{"formula": "NbBSe", "sg": "No. 166", "case": "+0.75% strain applied along the [11̄00] axis", "xc": "HSE06+D3(BJ)", "average DOS within approximately ±0.2 eV of the Fermi level [states/eV per atom]": 0.168, "E_strain [meV per atom]": 0.695, "applied uniaxial stress (σ > 0 for tension) [GPa]": 2.230}
{"formula": "PtIn₂", "sg": "No. 225", "case": "under biaxial strain of -1.2% in the (111) plane", "xc": "PET-OMAD-S (machine-learned potential)", "volume per atom [Å³ per atom]": 21.4, "measured": "unstrained PtIn2 (Fm-3m): volume = 21.48 Å³/atom (diffraction)"}
{"formula": "Sr₃CaO₄", "sg": "No. 221", "case": "+0.5% strain applied along the [001] axis", "xc": "HSE06", "mass per unit volume [g/cm³]": 4.617, "avg. NN distance r_NN [Å]": 2.540, "minimum first-shell coordination distance d_min of Ca [Å]": 2.540, "largest Ca–ligand distance in the first coordination shell [Å]": 2.556, "⟨ε_⊥⟩ [%]": -0.120}
{"formula": "GaAl4P5", "sg": "I-4m2", "xc": "HSE06", "calculated energy gap [eV]": 2.28}